Within HSE12s, the (1 1 0) surface of orthorhombic BiAg2SbSe4 (Imma, orthorhombic) (11.4 Å film) is found to have a calculated band gap of 1.27 eV. Within SOGGA, a neutral lanthanum vacancy defect (Vac(La)) in tetragonal NiPdLa4 (P4/mcc, tetragonal) (24-atom cell) is found to have a density of states within about 0.4 eV of the Fermi level of 1.159 states/eV per atom. A gallium-on-germanium substitution (Ga(Ge)) in orthorhombic CaGeO3 perovskite (1 in 8) was studied in r2SCAN+D3(BJ), where its substitution energy equals 1.36 eV. A neutral tin antisite on the tantalum site (Sn(Ta)) (6-fold site) in hexagonal Ta4B3Sn (P63/mmc, hexagonal) (48-atom cell) was studied in r²SCAN, where its mean outward shift of the defect site's first shell of neighbours equals 0.081 Å and its largest shift of a host atom equals 0.089 Å. Within HSE, a neutral nitrogen vacancy defect (Vac(N)) (next to 6 Sc) in cubic Sc7YN8 (Fm-3m, cubic) (32-atom cell) is found to have a calculated widest gap near the Fermi level of 0.353 eV and a calculated gap between filled and empty levels of 0.000 eV. A neutral aluminum vacancy defect (Vac(Al)) in monoclinic Al2TiCl8 (C2/c, monoclinic) (44-atom cell) was studied in r2SCAN+D3(BJ), where its net spin moment of the cell equals 5 μB and its largest spin moment on one atom equals 1.562 μB. Within SevenNet-l3i5 (machine-learned potential), a germanium-on-antimony substitution (Ge(Sb)) (5-fold site) in orthorhombic SnIr4Sr2Sb3 (C222, orthorhombic) (1 in 9) is found to have a substitution energy of -0.03 eV. Within GGA-PBEsol, a cadmium-on-magnesium substitution (Cd(Mg)) (site 2 of 2) in beta-MoMgO4 (1 in 8) is found to have a calculated widest gap near the Fermi level of 3.671 eV and a calculated gap between filled and empty levels of 3.671 eV. Experimentally, MoMgO4 (C2/m) has an optical gap of 4.97 eV (the energy at which the edge's Urbach tails converge, from 100 to 500 K, by optical absorption, on a single crystal). Within r²SCAN, an erbium-on-gadolinium substitution (Er(Gd)) in orthorhombic ScGdO3 (12.5% Er) is found to have a net spin moment of the cell of 52 μB and a largest spin moment on one atom of 6.851 μB. A neutral Te vacancy (4-fold site) in RhAgTe4 (P2/m) (24-atom cell) was studied in HISS, where its density of states within about 0.4 eV of the Fermi level equals 0.246 states/eV per atom. Within GGA-PBEsol, tetragonal Co2RhHf3 (P4/mmm, tetragonal) is found to have a density of states within about 0.4 eV of the Fermi level of 0.945 states/eV per atom, a spin polarisation near the Fermi level of -4.71 % and a largest spin moment on one atom of 0.484 μB. A hafnium-on-yttrium substitution (Hf(Y)) (next to 12 Y) in hexagonal Y3Ca (P-6m2, hexagonal) (1 in 27) was studied in r2SCAN+D3(BJ)-ATM, where its density of states within about 0.4 eV of the Fermi level equals 1.543 states/eV per atom. A sodium-on-molybdenum substitution (Na(Mo)) in tetragonal MoTaN (P4/nmm, tetragonal) (1 in 8) was studied in r²SCAN, where its density of states within about 0.4 eV of the Fermi level equals 0.327 states/eV per atom. A (001) film of Pt3AgCu8 (about 13 Å thick ({111} on the underlying cubic axes), with Co for the outermost Cu) was studied in HISS, where its largest spin moment on one atom equals 2.581 μB. rock-salt ZrN (Fm-3m) was studied in HISS, where its density of states within about 0.4 eV of the Fermi level equals 0.268 states/eV per atom. Within GGA-PBEsol, Fe6CoPt2Ni (P4mm) is found to have a lattice constant a of 2.712 Å and a lattice constant c of 16.35 Å. Within r2SCAN+rVV10, ZrPdIn2 (Cmcm) is found to have a density of states within about 0.2 eV of the Fermi level of 0.540 states/eV per atom. SrGaNbO5 (C2/c) was studied in mBJ, where its hole mass (harmonic mean over directions) equals 3.652 m_e. The (1 0 0) surface of tetragonal GaIn2As2Sb (I-4m2, tetragonal) (6.4 Å film) was studied in r²SCAN, where its ionization energy equals 4.77 eV. Within rev-vdW-DF2, trigonal IrLa6Te2 (P31m, trigonal) is found to have a density of states within about 0.4 eV of the Fermi level of 0.983 states/eV per atom. A selenium-on-silicon substitution (Se(Si)) (site 1 of 2) in two-layer pseudowollastonite (CaSiO3) (1 in 6) was studied in r2SCAN+rVV10, where its substitution energy equals 8.54 eV. Within rVV10, 1T-HfTe2 (P-3m1) is found to have a volume of 31.3 Å³ per atom. Within PET-MAD-S 1.6 (machine-learned potential), monoclinic AuNa5Br3Cl (Cm, monoclinic) is found to have a transverse speed of sound in a polycrystal of 1.802 km/s and an elastic Debye temperature of 202.8 K. Within HISS, Ag substituting for Ti in B2 TiRu (Pm-3m) (1 in 16) is found to have a density of states within about 0.4 eV of the Fermi level of 0.246 states/eV per atom.